Compound, Space group, System, experimental value, Method, Remark, Result
cubic BiFeLaKO6, F-43m, -, -, PW91, doubtful, "near-Fermi-level density of states (DOS, window half-width ≈ 0.2 eV) 0.329 states/eV per atom; spin polarization near E_F -81.95 %"
orthorhombic CuAl, Pmmn, -, -, PET-MAD-S 1.6 (machine-learned potential), without LO-TO splitting, highest Γ-point phonon frequency 337 cm⁻¹
monoclinic GeHfO4, P21/m, [100] axis strained uniaxially by -1.5%, unstrained GeHfO4 (I41/a): volume 10.34 Å³/atom (diffraction), PBEsol, -, atomic volume 17.2 Å³ per atom
NaAu2, Fd-3m, at 2.5 GPa, NaAu2 (Fd-3m) at ambient pressure: volume 20.16 Å³/atom (diffraction), PBE, -, atomic volume 20.2 Å³ per atom